DFT results

When Ta2Sn3S10 (P-3m1, No. 164) (using the Ta2Sn3Se10 cell parameters) is calculated with HSE06+D3(BJ), the electronic DOS in a window of about ±0.4 eV centered on the Fermi energy is 0.232 states/eV per atom. When FePt2Zn (Pmmm, No. 47) (up-up-down spin configuration) is calculated with optPBE-vdW, the total magnetic moment per atom is 0.3 μB/atom. When Ti3MoAl2 (P4/mmm, No. 123) (pressure: 6 GPa) is calculated with HSE06 (remark: doubtful: the run may have ended in a false, metastable or unconverged electronic or spin state), the electronic DOS in a window of about ±0.2 eV centered on the Fermi energy is 0.336 states/eV per atom. Experimentally, unstrained MgGeO3 (Pbca) has an optical gap of 5.68 eV (polycrystal, 295 K, diffuse reflectance). We ran LMBJ on MgGeO3 (P21/m, No. 11) (+3% [010] uniaxial strain) and found that its theoretical energy gap is 5.6 eV. We ran PBEsol on Mn2NiAu3 (Cmmm, No. 65) (using the Mn2PdAu3 cell parameters) and found that its theoretical energy gap is 0.0 eV. When TaWMo2C4 (P3m1, No. 156) (+2% (0001) biaxial strain, out-of-plane dimension fixed) is calculated with LDA, the theoretical energy gap is 0.0 eV. We ran rVV10 on C2N4O4S3 (C2/c, No. 15) and found that its hole effective mass (harmonic mean over directions) is 3.875 m_0. We ran r²SCAN+SOC on W2Mo (Cmcm, No. 63) ((001) plane strained biaxially by +0.8%) and found that its electronic DOS in a window of about ±0.2 eV centered on the Fermi energy is 0.428 states/eV per atom. We ran HSE06 on Zn2SnSiW2O12 (P-3) and found that its theoretical direct band gap is 3.981 eV. We ran SG4 on CuMgAlSe3 (Cm, No. 8) (remark: doubtful) and found that its hole effective mass (harmonic mean over directions) is 0.803 m_0. We ran SevenNet-0 (machine-learned potential) on Ag3HfF7 (Cm, No. 8) (-1.2% [100] uniaxial strain) and found that its energy relative to the unstrained structure is 0.221 meV/atom and its axial stress under uniaxial loading (tensile positive) is -0.376 GPa. When Zr4TiAl3 (Fmmm, No. 69) is calculated with LAK (remark: doubtful: it includes the strain energy of another functional's geometry), the formation enthalpy is -0.4 eV/atom. We ran N12 on Cs4CrGeBr12 (R-3m) and found that its electronic DOS in a window of about ±0.4 eV centered on the Fermi energy is 0.850 states/eV per atom, its spin polarization near EF is 26.93 % and its largest atomic spin magnetic moment is 2.258 μB. When Ta4ZrC4 (I4/m) is calculated with r2SCAN, the theoretical density is 12.57 g/cc, the nearest-neighbor distance averaged over all atoms is 2.140 Å, the lattice parameter a is 7.170 Å, the cell parameter along the c axis is 4.436 Å and the Ta-site bond length averaged over the 5 nearest neighbours is 2.215 Å. We ran r2SCAN on BaLaS2F (P4/nmm) and found that its lattice parameter a is 4.227 Å, its cell parameter along the c axis is 14.60 Å, its theoretical density is 4.575 g/cc and its nearest-neighbor distance averaged over all atoms is 2.693 Å. When Ag2CrSe2F (Pmmn) (spins ferromagnetic) is calculated with HSE06, the largest atomic spin magnetic moment is 3.157 μB. We ran LAK on GePb2 (P-3m1) and found that its electronic DOS in a window of about ±0.4 eV centered on the Fermi energy is 0.508 states/eV per atom. We ran r2SCAN on Nb2Pb (I4/mmm) and found that its average volume per atom is 20 Å^3/atom. When Cu2NiMoO6 (R3) is calculated with PBEsol, the theoretical density is 6.174 g/cc, the nearest-neighbor distance averaged over all atoms is 1.881 Å, the lattice parameter a is 5.043 Å, the cell parameter along the c axis is 13.84 Å and the Cu-site bond length averaged over the 6 nearest neighbours is 2.176 Å. We ran PBEsol on Ga2BAs3 (Cmc21, No. 36) (remark: doubtful: the gap is so narrow that the bands may be inverted) and found that its CBM effective mass is 0.17 m_0. When CaLu2TiP4 (P2/m, No. 10) is calculated with MACE-MPA-0 (machine-learned potential), the G_VRH is 54.74 GPa, the isotropic Young's modulus in the Voigt–Reuss–Hill (VRH) scheme is 135.7 GPa, the Hill-averaged Poisson ratio is 0.239, the polycrystalline P-wave velocity is 5.254 km s⁻¹, the S-wave velocity of the polycrystalline material is 3.075 km s⁻¹ and the Debye temperature from elastic constants is 373.1 K. When A15 Cr3Ir is calculated with MACE-MPA-0 (machine-learned potential), the formation enthalpy is -0.1 eV/atom. We ran MS-B86bl on Y3RhZn2 (P4/mmm, No. 123) and found that its average volume per atom is 22 Å^3/atom. We ran r2SCAN on Cs2La2TeSe3 (P3m1) (+3% biaxial strain in the (11-20) plane) and found that its theoretical energy gap is 1.9 eV.